formula	symmetry	functional	remark	enthalpy of formation [eV/atom]	measured
intermetallic SnAu	Pm-3m, #221	RPA@r2SCAN	doubtful: it includes the strain energy of another functional's geometry	0.01	SnAu (P63/mmc): formation enthalpy -0.158 eV per atom (at 273 K, by metal solution calorimetry)